First-principles data

r2SCAN+U run on Tl2Ni2(SO4)3 in P213 (remark: the magnetic order is undecided) finished: largest local moment = 1.76 Bohr magnetons, magnetization = 0.00 T, magnetic energy difference ΔE = E_other − E_FM (lowest-energy other order) = -2 meV per magnetic atom
r2SCAN meta-GGA run on NaLaAl4Si4 in P2/m finished: atomic volume = 21.6 Å^3/atom
r2SCAN meta-GGA run on ZrCd in P4/mmm finished: ΔH_f = -0.15 eV per atom
HSE06 hybrid DFT run on RuN₂O₂F₄ in C2/m finished: calculated bandgap energy = 0.22 eV
r2SCAN+U run on NiV₂O₆ in C2/m finished: K_0 = 64 GPa
r2SCAN+rVV10 run on MgGaAlSiN4 in I-4 finished: ΔH_f = -1.27 eV per atom
HSE06 hybrid DFT run on Sr6ScGa(BO3)6 in R-3 finished: calculated min. direct gap = 6.83 eV
r2SCAN meta-GGA run on ZnBe7O8 in P-42m finished: crystallographic density D_x = 3.60 g/cm³, decomposition energy (negative if stable) = 67 meV/atom, cohesive energy (E_coh) = 5.92 eV per atom
r2SCAN meta-GGA run on BaSi(PO₄)₂ in C2/m finished: energy released on reaction with ice = 0.09 eV per molecule, mass of H₂O taken up from ice in the first step relative to the material's initial mass = 10.1 %
G0W0 from r2SCAN run on Co2Al4O9 in P-3 finished: smallest direct bandgap in single-shot GW (G₀W₀) with spin–orbit effects = 2.51 eV, calculated energy difference between the lowest direct and fundamental quasiparticle gaps (G₀W₀ including spin–orbit coupling) = 0.01 eV
r2SCAN meta-GGA run on Sr2HgGe in Fm-3m, (321) surface finished: surface energy γ = 0.66 J m-2
r2SCAN meta-GGA run on tetragonal YOCl finished: crystallographic density D_x = 4.59 g/cm³, decomposition energy (negative if stable) = 17 meV/atom, cohesive energy (E_coh) = 6.18 eV per atom
r2SCAN meta-GGA run on Ta₆O (111) in P1̄ finished: WF = 4.46 eV
r2SCAN meta-GGA run on ZnSnP₂ in Pna2₁, temperature: 300 finished: largest principal value of the r2SCAN BTE lattice thermal conductivity tensor at 300 K = 37.79 W m⁻¹ K⁻¹, direction-averaged phonon thermal conductivity of the isotopically pure crystal at 300 K from the Boltzmann transport equation with r2SCAN = 41.33 W m⁻¹ K⁻¹, proportion of heat-carrying phonon scattering due to four-phonon interactions in an r2SCAN BTE calculation at 300 K = 15.2 %, mean free path above which phonons carry half of the heat at 300 K (Boltzmann transport, r²SCAN) = 518.9 nm, aa component of the lattice thermal conductivity tensor at 300 K (BTE with r2SCAN force constants) = 37.79 W m⁻¹ K⁻¹, κ_lat,b (300 K, BTE, r2SCAN) = 36.66 W m⁻¹ K⁻¹; vs experimental value: ZnSnP2 (I-42d): thermal conductivity 4.2 W/(m K) (polycrystal, 300 K, flash thermal diffusivity)
r2SCAN meta-GGA run on V₃B₄ in Immm finished: total magnetic moment per atom = 0.00 Bohr magnetons per atom
HSE06+TS run on Tl₂CaS₂ in R3̄m, scheme: MBD-FI, parts: layers finished: E_exf (HSE06+TS) = 31.5 meV Å⁻²